First-principles data

compound  symmetry  case  method  remark  result  lab value
CoAsO4  No. 12  ε_biax = +1.2% in the (100) plane  HSE06+D3(BJ)  -  cell volume per atom 10 A^3/atom  -
zinc blende magnesium selenide  No. 216  -  PBEsol0  -  calculated band-gap energy 4.2 eV  band gap 4.05 eV (zinc blende, 300 K)
InGa2Al3As4Sb2  No. 8  -1.5% strain applied along the [100] axis  PET-OMAD-S (machine-learned potential)  -  lowest zone-center optical phonon frequency (negative if imaginary) 37.83 cm⁻¹  -
CsInSe  No. 63  -  DFT (LDA)  doubtful: it includes the strain energy of another functional's geometry  E_form -0.8 eV atom⁻¹  -
Cs2HgI  No. 63  -  DFT-PBEsol  -  shear modulus (VRH average) 3.64 GPa; Young's modulus (Voigt–Reuss–Hill average) 9.24 GPa; Poisson's ratio from the Hill-averaged bulk and shear moduli 0.270; polycrystalline P-wave velocity 1.587 km s⁻¹; transverse wave speed cT in a polycrystalline solid 0.890 km s⁻¹; elastic Debye temperature θD 78.20 K  -
Ga5N2PAs2  No. 160  -  DFT-r2SCAN  -  cell volume per atom 17 A^3/atom  -
SrZrNi2  P4/mmm  -  MS0  -  DOS near EF (about ±0.2 eV) 0.632 states/eV per atom; average vF 3.811 10⁵ m/s  -
BaAg3Si  R3m  -  PET-MAD-S 1.6 (machine-learned potential)  without LO-TO splitting  ω_max(Γ) 287 cm⁻¹  -
Ag2LiInBr2Cl4  P1  -  DFT-PBEsol  without LO-TO splitting  ω_max(Γ) 255 cm⁻¹  -
ordered Ba0.5Sr0.5AlGaO4  No. 147  -  DFT-r2SCAN  -  cell volume per atom 14 A^3/atom  -
ordered PbSe0.8Te0.2  No. 166  ε_biax = +2% in the (0001) plane  TASK  -  calculated minimum direct energy gap 1.455 eV  -
PbCdSe2  R3m  on the lattice of PbHgSe2  r²SCAN+rVV10  without LO-TO splitting  ω_max(Γ) 175 cm⁻¹  -
L12 Ni3Sn  -  -  rev-vdW-DF2  -  cell volume per atom 13 A^3/atom  volume 13.03 Å³/atom (diffraction)
Cu2InGaO4  P2/m  -  mBJ  -  calculated minimum direct energy gap 0.982 eV  -
Ta3MoW4  No. 65  -  DFT-r2SCAN  -  resistivity ρ at 300 K 5 μΩ-cm  -
PtTeBr2  No. 11  -  DFT-HSE06  -  calculated band-gap energy 1.7 eV  -